Benchmark for C6H8CoO4 (P2/c)

Volume: measured: 9.47 Å³/atom (295 K, diffraction) | calculated: r²SCAN+rVV10 9.04 Å³/atom